{"formula": "triclinic Be4Si4SbNAs6", "sg": "P1, No. 1", "xc": "GGA-PBEsol", "average volume per atom [A^3/atom]": 18}
{"formula": "orthorhombic In4PAsSb2", "sg": "Amm2, No. 38", "xc": "HSE", "average volume per atom [A^3/atom]": 31}
{"formula": "monoclinic PdAuCuSn4", "sg": "P2/m, No. 10", "xc": "r²SCAN", "average volume per atom [A^3/atom]": 22}
{"formula": "tetragonal AgO", "sg": "P4_2/mmc, No. 131", "xc": "GGA-PBEsol", "average volume per atom [A^3/atom]": 14, "observed": "AgO (C2/c): volume = 13.33 Å³/atom (diffraction)"}